Simulation summary

## PtCdPb [F-43m], (110) surface, 11.5 Å film
GGA-PBE results
WF: 4.24 eV

## GeSi5N8 [Pm, monoclinic], C incorporated on the N sublattice (site 3 of 8), 1 out of 16
HSE06@PBE results
remark: doubtful
net spin magnetization integrated over the cell: 1 μB

## YScN2 [C2/m, monoclinic], (010) surface, film thickness 5.0 Å
GGA-PBEsol results
EA: 2.92 eV

## In2Al2P3As [Pm], neutral P-on-As antisite, 32-atom cell, from the pure elements
GGA-PBE results
remark: doubtful: it includes the strain energy of another functional's geometry
formation energy: -0.33 eV

## cubic CsPbCl3 [Pm-3m]
r²SCAN results
cell volume per atom: 36.5 Å^3/atom
experiment: volume = 35.22 Å³/atom (diffraction)

## PtPd3Si3Ge [Cc, monoclinic]
GGA-PBEsol results
enthalpy of formation: -0.60 eV/atom

## AuCu3-type YIn3 [Pm-3m], (111) surface, 5.4 Å film
LDA results
remark: doubtful
near-Fermi-level density of states (DOS, window half-width ≈ 0.2 eV): 0.697 states/eV per atom

## BaSrBiNbO6 [I-4, tetragonal]
GGA-PBEsol results
mean high-frequency relative permittivity: 5.996
mean long-wavelength refractive index: 2.449
Δn (ne − no): -0.008

## Ta4WC5 [Immm, orthorhombic]
PET-OMat-S (machine-learned potential) results
B0: 334 GPa

## wurtzite gallium(III) arsenide, (10-10) surface, film thickness 10.4 Å
PBE+D3(BJ) results
E_vac − E_VBM: 4.89 eV
experiment: GaAs (F-43m): ionisation energy = 5.5 eV (sum of gap and electron affinity)

## Zr2CSn MAX phase, neutral missing Sn atom, 32-site supercell
GGA-PBEsol results
near-Fermi-level density of states (DOS, window half-width ≈ 0.4 eV): 0.455 states/eV per atom

## lanthanum aluminum oxide [I4/mcm, tetragonal]
GGA-PBE results
a: 5.389 Å
c-axis length: 7.670 Å

## GeSiO4 [C2/m], (100) surface, 13.1 Å film
rigid-ion Morse (force field) results
specific surface energy: 1.46 J/m^2

## MgAg3, (111)-oriented slab, thickness ≈ 9 Å
GGA-PBEsol results
remark: doubtful
near-Fermi-level density of states (DOS, window half-width ≈ 0.2 eV): 0.479 states/eV per atom

## B3PN2, freestanding sheet
CHGNet 0.3.0 (machine-learned potential) results
mean 2D Young's modulus: 36.69 N/m

## AgCuAl2 [P4mm], (110) surface, 6.0 Å film
r²SCAN results
calculated band-gap energy: 0.00 eV

## 2H-molybdenum(IV) sulfide, neutral missing S atom, +1.5% biaxial (0001) strain, 24-atom supercell, S-rich conditions
SevenNet-0+D3(BJ) (machine-learned potential) results
formation energy: 3.23 eV

## CaY2TeSe3 [Pm]
PET-OMat-S (machine-learned potential) results
cell volume per atom: 30.4 Å^3/atom

## tetragonal lithium indium oxide, (001) surface, film thickness 4.6 Å
GGA-PBEsol results
E_vac − E_VBM: 5.36 eV

## GaAlO3, Hg incorporated on the Ga sublattice in a sheet, 1 out of 7
PBEsol+D3(BJ) results
remark: doubtful: it includes the strain energy of another functional's geometry
substitution energy: 4.92 eV

## Zn3CdSn2O8 [Pm, monoclinic]
GGA-PBEsol results
avg. distance from Cd to its 6 NNs: 2.400 Å
avg. distance from Zn to its 6 NNs: 2.300 Å

## VFeSb [F-43m], neutral Fe vacancy, 24-atom cell
GGA-PBE results
net spin magnetization integrated over the cell: 2.006 μB
maximum site-projected spin moment: 0.794 μB

## BiPbP12 [P-1, triclinic]
GGA-PBEsol results
near-Fermi-level density of states (DOS, window half-width ≈ 0.4 eV): 0.374 states/eV per atom

## SnCd2Se2Te [P-3m1, trigonal], (11-20) surface, film thickness 8.3 Å
PBE+D3 results
remark: doubtful: it includes the strain energy of another functional's geometry
specific surface energy: 0.57 J/m^2